DFT results

formula  space group  observed  theory  volume [A^3/atom]
YScAu2Ga2  P-3m1  -  r²SCAN  19.6
rhombohedral AgCa₃Te₈Y₃  R-3m, #166  -  r2SCAN+rVV10  32.0
tetragonal B₄Ru₄Tm  I4₁/acd, #142  -  r²SCAN  11.4
orthorhombic HfS₅Y₂  Cmcm, #63  HfS5Y2 (Pnma): volume 19.96 Å³/atom (diffraction)  r2SCAN+rVV10  26.6
rhombohedral CeO₄Pa  R-3m, #166  -  r²SCAN  13.8
orthorhombic ordered TaTe₀.₅S₁.₅  Imm2, #44  -  r2SCAN+rVV10  21.6
trigonal AgBr₆CrNa  P312, #149  -  r2SCAN+U+rVV10  27.2
orthorhombic Ca₃Cu₄Si₄  Immm, #71  -  r²SCAN  17.2